DFT results

BaZnO2 (Cmcm), on the lattice of SrZnO2 by r2SCAN meta-GGA → mean distance to the nearest neighbour 2.096 Å, mean distance from the Ba site to its 7 nearest neighbours 2.680 Å
cubic perovskite CsCdCl3 by G0W0+BSE → refractive index at 589 nm with excitons 1.849 [measured: CsCdCl3 (P63/mmc): refractive index = 1.737 (at 589 nm, in the basal plane, grain immersion in white light)]
Ba2ZrPbO6 (I4/m) by DFT-LDA → static dielectric constant 28.7
K2AgSbO4 (I-4) by PBEsol+D3 → electron effective mass 0.38 m_e
PtAl5 (C2/m) by DFT (PBEsol) → calculated band gap 0.00 eV
MoSbAs (C2/m) by r2SCAN meta-GGA → density of states within about 0.2 eV of the Fermi level 0.405 states/eV per atom
SrSnO3 (R-3c) by HSE06 hybrid DFT → volume 13.2 Å³/atom [measured: SrSnO3 (Pnma): volume = 13.07 Å³/atom (diffraction)]
Na2AgBi (Cmcm) by DFT (PBEsol) → formation energy -0.27 eV/atom